Simulation summary

compound & space group & theory & cell volume per atom [Å3/atom] & measured \\
\hline
Al2 Ge2 O7 & Fd$\bar{3}$m, No. 227 & PBEsol & 9.3 & Al2 Ge2 O7 (C2/c): volume 11.39 Å³/atom (diffraction) \\